Crystal, Space group, System, Theory, Remark, Atomic volume [Å³/atom], expt.
monoclinic Zr4Pt4PbGeSn2, Cm, -, DFT (r2SCAN), -, 21.3, -
tetragonal NaAcPb2Se4, I4/mmm, -, DFT (r2SCAN), -, 29.8, -
cubic Ce3InN, Pm-3m, -, MACE-MPA-0 (machine-learned potential), -, 23.8, -
Ti4CoCu3, P4mm, -, MACE-MPA-0 (machine-learned potential), -, 14.2, -
Pt2NiRu5, I4/mmm, -, DFT (r2SCAN), -, 13.6, -
tetragonal Ba2SeH2, I4/mmm, -, PET-OMAD-S (machine-learned potential), -, 23.3, -
hexagonal FeNiSb, P-62m, -, hybrid DFT (HSE06), not the ground state, 16.1, -
cubic Ge3As4, Fd-3m, -, DFT (LDA), -, 21.5, -
tetragonal NaPtPS4, I4/mcm, -, DFT-PBEsol, -, 23.1, -
monoclinic SrAg2GaSn, C2, -, DFT (r2SCAN), -, 23.5, -
tetragonal InYSn2, P4/mmm, -, DFT-PBEsol, -, 24.6, -
cubic Er2CuAu, Fm-3m, -, DFT (r2SCAN), -, 21.3, -
cubic Pt7Ni, Fm-3m, +2% equibiaxial strain in (001), r2SCAN+rVV10, -, 14.9, -
rhombohedral InAlPAs, R3m, +1% equibiaxial strain in (0001), MS2, -, 24.6, -
trigonal In3AlAs2P2, P3m1, -, DFT-PBEsol, -, 25.4, -
tetragonal SrCu2O2, I4_1/amd, uniaxial strain ε = +1% along [001], DFT-PBEsol, -, 14.4, -
orthorhombic LaScGa2, Cmmm, -, DFT-PBEsol, doubtful: it relaxed to a cell whose proportions differ from the given one's by over 8%, 21.6, -
AuAs, Cmcm, -, BEEF-vdW, -, 23.0, -
zinc selenide (ZnSe), -, uniaxial strain ε = +1.5% along [110], DFT-PBEsol, -, 22.4, unstrained ZnSe (F-43m): volume 22.76 Å³/atom (diffraction)
tetragonal AgCuCdSiSe4, I-4, uniaxial strain ε = +1.2% along [110], hybrid DFT (HSE06), -, 24.3, -
bcc tantalum, -, -, DFT (r2SCAN), -, 18.1, volume 18.06 Å³/atom (diffraction)
Ag2GeTe2S, Cmc21, -, PET-OMat-S+D3(BJ) (machine-learned potential), -, 27.2, -
tetragonal ZrCoGa5, P4/mmm, -, DFT-PBEsol, -, 15.6, -
tetragonal VNb3, P4/mmm, -, hybrid DFT (HSE06), -, 16.7, -
trigonal AlB2N3, P3m1, -1% equibiaxial strain in (11-20), PET-OMAD-S (machine-learned potential), -, 7.3, -
Ti2Ni2InSb, I-42d, -, PBEsol+U, -, 16.4, -
tetragonal barium molybdate (BaMoO4), I4_1/amd, -, DFT (r2SCAN), -, 19.1, "BaMoO4 (I41/a): volume 16.67 Å³/atom (298 K, diffraction)"
monoclinic Cu2Al2SeSTe2, C2, -, MACE-MPA-0+D3(BJ) (machine-learned potential), -, 23.2, -
tetragonal Fe8Co2GaSn, I4/mmm, -, DFT (r2SCAN), -, 12.5, -
K2I3Cl, P-1, -, PET-OMAD-S (machine-learned potential), -, 43.4, -
rhombohedral BeZnSTe, R3m, uniaxial strain ε = +0.8% along [0001], DFT (r2SCAN), -, 21.4, -
hexagonal LaFBr2, P6_3/mmc, uniaxial strain ε = +1.5% along [11-20], BEEF-vdW, -, 29.3, -